{"compound": "Tl4Cu2Fe4O9", "space_group": "C2", "system": "element: Fe", "method": "PBEsol+U+V (U and V by linear response)", "E_g (PBEsol+U+V) [eV]": 1.79}
{"compound": "Ag3F8", "space_group": "P-1", "system": "element: Ag", "method": "PBEsol+U+V (U and V by linear response)", "E_g (PBEsol+U+V) [eV]": 1.92}
{"compound": "Mn2O3", "space_group": "Cc", "system": "element: Mn", "measured": "Mn2O3 (ζ, perovskite, P-1): band gap 0.45 eV (direct)", "method": "PBEsol+U+V (U and V by linear response)", "E_g (PBEsol+U+V) [eV]": 0.49}
{"compound": "KFeO2", "space_group": "Pna21", "system": "element: Fe", "method": "PBEsol+U+V (U and V by linear response)", "E_g (PBEsol+U+V) [eV]": 3.37}
{"compound": "Cs3NiF5", "space_group": "P4/mmm", "system": "element: Ni", "method": "PBEsol+U+V (U and V by linear response)", "E_g (PBEsol+U+V) [eV]": 5.48}
{"compound": "Sr2CuO2Cl2", "space_group": "I4/mmm", "system": "element: Cu", "measured": "optical gap 2.0 eV (roughly, at the peak of the charge-transfer exciton, at an unstated temperature, from the optical absorption spectrum)", "method": "PBEsol+U+V (U and V by linear response)", "E_g (PBEsol+U+V) [eV]": 2.15}